First-principles data

Crystal; Space group; Case; expt.; Theory; Remark; Result
Cu1 F2 O2 Sr2; I4/mmm; -; -; r²SCAN; -; in-plane (ab) electron effective mass 0.54 m₀
Mg5 Pd3; I4/mcm; -; -; r²SCAN; -; Pd 4d contribution to N(EF) in states per eV per Pd atom 0.12
V2IrC; P63/mmc; -; -; r²SCAN; -; "D(EF) with spin-orbit interaction 0.62 per eV per atom; atomisation energy per atom including spin-orbit effects 6.44 eV/atom"
Cu4 Pd7 Pt1; P-1; -; -; r²SCAN; -; "Pd–Cu nearest-neighbor distance 2.61 Å; Pd–Pt nearest-neighbor distance 2.69 Å"
Pt5 Sc6 Sn1; P2/m; -; -; r²SCAN; -; "volume-normalized absorption cross section of a small nanosphere in water (400–700 nm) 24 μm²/μm³; volume-normalized absorption cross section of a small nanosphere in water (700–1350 nm) 6.8 μm²/μm³"
FeGa(BO3)2; R-3; -; -; r2SCAN+U; -; "G-modulus 110 GPa; elastic modulus (E) 280 GPa; Poisson's ratio ν 0.27; density 4.59 g/cm³; bulk modulus B 199 GPa; elastic anisotropy index Aᵁ 0.47"
Tl2AgU2S6; C2/m; -; -; r2SCAN+rVV10; -; net magnetization 0.3 Bohr magnetons per atom
Mg2 Pd3 Zr3; P63/mcm; -; -; r²SCAN; -; "ε″ (interband, 3 eV) 9.7; ε″ (interband, 5 eV) 7.5"
half-Heusler ScPdSb; -; -; band gap 0.23 eV; HSE; -; "calculated smallest direct band-gap energy Eg,dir 1.42 eV; calculated energy gap including spin-orbit interaction 0.39 eV; calculated minimum direct band gap with spin-orbit coupling 1.37 eV"
Sr2BiF8; Immm; -; -; r²SCAN; -; "avg. Bader charge (Sr) 1.74 e; avg. Bader charge (Bi) 2.58 e; avg. Bader charge (F) -0.76 e"
Mn2 P1 S6; P-31m; -; -; r2SCAN+rVV10; -; "me* (DOS) 3.2 m₀; electron effective density of states (Nc) at 300 K 1.4e+20 cm⁻³; energy distance to the next-lowest conduction band with the same spin orientation 0.13 eV; valence-band hole effective mass 1.2 m₀; effective hole mass for density of states calculations 4.9 m₀; Nv at 300 K 2.7e+20 cm⁻³"
Ti2NiPdSn2; Pm; -; -; r²SCAN; -; "elastic constant C11 219 GPa; elastic constant C12 94.2 GPa; elastic constant C13 88.7 GPa; elastic constant C22 217 GPa; elastic constant C23 89.0 GPa; elastic constant C33 225 GPa"
Br1 Cl1 I2 Rb4; P2/m; -; -; r2SCAN+rVV10; -; average volume per atom 43 Å³/atom
KGdZnS3; Cmcm; -; -; r2SCAN+rVV10; -; energy separation to the next valence band of the same spin 0.00 eV
Au1 Cs2 P1 S4; Pbcm; -; -; HSE; -; calculated E_gap 3.0 eV
LaSi3N5; P212121; -; -; r2SCAN shifted to the HSE06 gap; -; "RI at 589 nm (along a) 2.20; refractive index nb at 589 nm 2.19; refractive index n in the crystallographic c direction at λ = 589 nm 2.19"
Al1 Au1 Cu1 Sc1; F-43m; -; -; r²SCAN; -; "unscreened intraband plasma energy 5.08 eV; lowest plasmon energy 14.03 eV; LSPR quality factor −ε′/ε″ (λ = 633 nm) 0.30; percentage of solar radiation absorbed by an opaque slab 43 %; luminous transmittance T_lum for a 10 nm thin film 33 %; avg. Im ε_inter for λ from 800 to 2500 nm 24"
Ba4 Na1 O1 Sb3; I4/mcm; Mössbauer signal from 121Sb nuclei; -; r2SCAN+rVV10; -; mean isomer shift δ with respect to InSb 0.75 mm/s
K2AgCaBr5; Cmc21; -; -; r2SCAN+rVV10; -; "hole effective mass along the a axis 1.4 m₀; hole eff. mass (c direction) 1.5 m₀"
Al2 Au3 La1; Cmmm; -; -; r²SCAN; -; "mean Bader atomic volume of lanthanum 21.8 Å3; mean Bader atomic volume of gold 24.9 Å3; mean Bader atomic volume of aluminum 11.4 Å3"
CmTeCl; P4/nmm; -; -; HSE; -; calculated E_gap 0.8 eV
Al4 In1 S7; Pmn21; -; -; r²SCAN; -; "mean Bader atomic volume of indium 29.6 Å3; mean Bader atomic volume of aluminum 5.2 Å3; mean Bader atomic volume of sulfur 33.9 Å3"
Al3 Fe2 Zn1; P4/mmm; -; -; r²SCAN; With all its spins parallel, the crystal lies 73 meV per spin above this order in r2SCAN, which is far less than in the model. So its spins don't follow the model, and none of these values can be relied on; "antiferromagnetic transition temperature 580 K; TMF 927 K; Weiss constant θ -1250 K; energy span of the magnon dispersion 427 meV; max. magnon speed 120 km/s"
Hf1 Sn1 Ti1; P-62m; -; -; r²SCAN; -; "spectral reflectance R(λ) at 450 nm 45 %; spectral reflectance R(λ) at 550 nm 41 %; spectral reflectance R(λ) at 633 nm 56 %; spectral reflectance R(λ) at 650 nm 58 %"